First-principles data

We ran r2SCAN+rVV10 on orthorhombic SrLa2I6 [Fmmm] (remark: the magnetic order is undecided) and found that its maximum on-site magnetic moment is 0.32 μB, its volume magnetization μ_0M is 0.00 T, its magnitude of the spin polarisation of the Fermi-level density of states is 0.0 % and its magnetic energy difference ΔE = E_other − E_FM (lowest-energy other order) is -2 meV per magnetic atom.
We ran r2SCAN+U on CoFe2SiO6 [R3] and found that its maximum on-site magnetic moment is 3.93 μB, its volume magnetization μ_0M is 0.86 T and its magnetic energy difference ΔE = E_other − E_FM (lowest-energy other order) is -58 meV per magnetic atom.
We ran r2SCAN meta-GGA on monoclinic Sr2GaUO6 [P21/c] and found that its maximum on-site magnetic moment is 0.87 μB, its volume magnetization μ_0M is 0.00 T and its magnetic energy difference ΔE = E_other − E_FM (lowest-energy other order) is -1 meV per magnetic atom.
We ran r2SCANh on rhombohedral Ni3TeO6 (nickel orthotellurate) [R-3] and found that its maximum on-site magnetic moment is 1.71 μB, its volume magnetization μ_0M is 0.00 T and its magnetic energy difference ΔE = E_other − E_FM (lowest-energy other order) is -5 meV per magnetic atom. Experiment gives Ni3TeO6 (R3) an ordered moment of 1.93 μB (for Ni, taken as equal on the three Ni sites, at 1.5 K, by neutron diffraction, on a powder).
When KLaBiFeO6 [C2/c] is calculated with r2SCAN+U, the maximum on-site magnetic moment is 3.93 μB, the volume magnetization μ_0M is 0.00 T and the magnetic energy difference ΔE = E_other − E_FM (lowest-energy other order) is -90 meV per magnetic atom.
When monoclinic CoF3 (cobalt trifluoride) [C2/c] is calculated with r2SCAN+U, the maximum on-site magnetic moment is 3.10 μB, the volume magnetization μ_0M is 0.00 T and the magnetic energy difference ΔE = E_other − E_FM (lowest-energy other order) is -129 meV per magnetic atom. As measured, CoF3 (rhombohedral VF3 type, R-3c) has an ordered moment of 4.4 μB (for Co, neutron diffraction).
When tetragonal MnFeCo4Sn2 [P4/mmm] is calculated with r2SCAN meta-GGA, the maximum on-site magnetic moment is 3.50 μB, the volume magnetization μ_0M is 1.22 T, the magnitude of the spin polarisation of the Fermi-level density of states is 77 % and the magnetic energy difference ΔE = E_other − E_FM (lowest-energy other order) is 118 meV per magnetic atom.
We ran r2SCAN+U on tetragonal LiRuWO6 [P-421m] and found that its maximum on-site magnetic moment is 1.30 μB, its volume magnetization μ_0M is 0.00 T and its magnetic energy difference ΔE = E_other − E_FM (lowest-energy other order) is -231.3 meV per magnetic atom.